Simulation summary

According to PBEsol, B2 AuZn in Pm-3m has a c44 of 57.61 GPa, a melting temperature Tm of 851.3 K and a Poisson's ratio (Hill) of 0.421. As measured, it has a C44 of 66.6 GPa (single crystal, 0 K, resonant ultrasound spectroscopy) and a melting point of 760 °C, or 1033 K. According to MACE-MPA-0 (machine-learned potential), RuCuAl₂ in P4mm, tetragonal has a c44 of 86.44 GPa, a Poisson's ratio (Hill) of 0.268, a longitudinal sound speed in the polycrystalline material of 6.242 km/s, a transverse elastic wave velocity in the polycrystal of 3.513 km/s and a ΘD (elastic) of 489.7 K. At the PBEsol level, B2 RuAl in Pm3̄m, cubic shows a c44 of 136.9 GPa, a Poisson's ratio (Hill) of 0.277, a longitudinal sound speed in the polycrystalline material of 6.821 km/s, a transverse elastic wave velocity in the polycrystal of 3.789 km/s and a ΘD (elastic) of 531.8 K. As measured, it has a Poisson's ratio of 0.28 (polycrystal, experimental column of Table 8). According to MACE-MPA-0 (machine-learned potential), BaAl₂TiO₆ in P4/mmm, tetragonal has a c44 of 64.65 GPa, a Poisson's ratio (Hill) of 0.295, a longitudinal sound speed in the polycrystalline material of 7.312 km/s, a transverse elastic wave velocity in the polycrystal of 3.940 km/s and a ΘD (elastic) of 595.1 K. At the PBE level, B2 ScAl shows a c44 of 87.54 GPa and a Poisson's ratio (Hill) of 0.276. At the r²SCAN+rVV10 level, fcc Ir shows a c44 of 290.2 GPa. Experiment gives it a C44 of 256 GPa (single crystal, 300 K). At the PET-OMat-S (machine-learned potential) level, MnFeP in P4/nmm, tetragonal shows a c44 of 83.46 GPa and a maximum zone-centre phonon frequency ω_max of the modelled cell of 437.7 1/cm. At the EAM (force field) level, AuPdNi₂ in I4̄m2, tetragonal shows a c44 of 57.33 GPa and a Poisson's ratio (Hill) of 0.384. According to RPBE, Au in Fm-3m has a c44 of 23.32 GPa, a Poisson's ratio (Hill) of 0.434, a longitudinal sound speed in the polycrystalline material of 2.854 km/s, a transverse elastic wave velocity in the polycrystal of 0.972 km/s and a ΘD (elastic) of 124.4 K. As measured, it has a C44 of 42 GPa (cubic, single crystal, 296.5 K), a Poisson's ratio of 0.42 (fcc), a longitudinal speed of sound of 3240 m/s (293 K, hard drawn), a transverse speed of sound of 1200 m/s (293 K, hard-drawn) and a Debye temperature of 165 K (compiled low-temperature limit). According to SevenNet-0 (machine-learned potential), SiGe in P3m1 has a c44 of 28.55 GPa. According to PET-OMat-S (machine-learned potential), CdHgZn2S4 in P3m1 has a c44 of 20.40 GPa. According to SevenNet-0 (machine-learned potential), Zn₆S₄SeTe in P3m1, trigonal has a c44 of 19.99 GPa, a Poisson's ratio (Hill) of 0.336, a longitudinal sound speed in the polycrystalline material of 4.542 km/s, a transverse elastic wave velocity in the polycrystal of 2.259 km/s and a ΘD (elastic) of 268.4 K. At the r²SCAN+SOC level, TaAs in I4₁md, tetragonal shows a c44 of 96.88 GPa, a Poisson's ratio (Hill) of 0.269, a longitudinal sound speed in the polycrystalline material of 5.137 km/s, a transverse elastic wave velocity in the polycrystal of 2.888 km/s and a ΘD (elastic) of 369.1 K. At the LDA level, MgSnN2 in R3m shows a c44 of 45.88 GPa. At the SevenNet-l3i5+D3(BJ) (machine-learned potential) level, Ca₂TiSiO₆ in P4/mmm, tetragonal shows a c44 of 123.8 GPa, a Poisson's ratio (Hill) of 0.263, a longitudinal sound speed in the polycrystalline material of 9.614 km/s, a transverse elastic wave velocity in the polycrystal of 5.449 km/s and a ΘD (elastic) of 825.9 K. According to SevenNet-0 (machine-learned potential), LaLuAl₂O₆ in P3̄m1, trigonal has a c44 of 113.4 GPa.